Calculated properties

With r2SCAN meta-GGA, we obtain for a two-dimensional crystal of BrClGe₄P₂ (remark: doubtful) an electron affinity of 4.18 eV.
With DFT-LDA, we obtain for rock salt SbSc [Fm3̄m] a volume of 23.6 Å³ per atom. In experiments on it, the volume is 24.87 Å³/atom (diffraction).
Calculations on the (110) surface of PtNi5 [Pmmm] (8.4 Å film) with DFT (PBE) yield a density of states within about 0.2 eV of the Fermi level of 1.714 states/eV per atom, a spin polarisation near the Fermi level of -80.40 % and a largest spin moment on one atom of 0.738 μB.
With HSE06@PBE, we obtain for the (112̄0) facet of CuPt-ordered AsGa₂P (t_film = 5.8 Å) a calculated band gap of 0.80 eV. Measurements on bulk AsGa2P (alloy, F-43m) find a band gap of 2.0 eV (300 K).
With PBEsol+D3, we obtain for In2Ga2S2TeSe [P31m] a calculated gap between filled and empty levels of 0.030 eV.
With PBE+D3(BJ), we obtain for Sb_S in S [P3₂21] (1 out of 27) a net spin moment of the cell of 1 μB and a largest spin moment on one atom of 0.712 μB.
Calculations on Ca2Si2P3Br3 [Cm] with PET-OMat-S (machine-learned potential) yield an energy of formation of -0.72 eV per atom.
With DFT (PBEsol), we obtain for the (101̄0) facet of CSi₂ [P3̄m1] (t_film = 5.5 Å) a surface energy of 1.48 J/m².